Computed values

Formula & Symmetry & Case & Method & Calculated Eg [eV] & expt. \\
\hline
CoFe2Pd & Pmma & - & optB88-vdW & 0.00 & - \\
ordered Cd0.25Zn0.75S(11-20) & P3m1 & slab thickness = 9.8 Å & HSE06@PBE & 3.19 & Cd0.25Zn0.75S (alloy, P63mc): band gap = 3.2 eV (film, optical absorption) \\
L12 FeNi3(111) & - & slab thickness = 6.1 Å & PBE & 0.00 & - \\
La2O4Pb & Cmcm & - & r²SCAN & 3.17 & - \\